DFT results

[revPBE+D3] cementite (Fe₃C) [No. 62]: mean atomic volume = 9.2 Å3/atom; vs lab value: volume 9.66 Å³/atom (60 K, diffraction)
[PET-OMat (a learned potential that was trained on PBE), at its own relaxed structure and not DFT's] Co2MnGe [Fm-3m]: mean atomic volume = 11.8 Å3/atom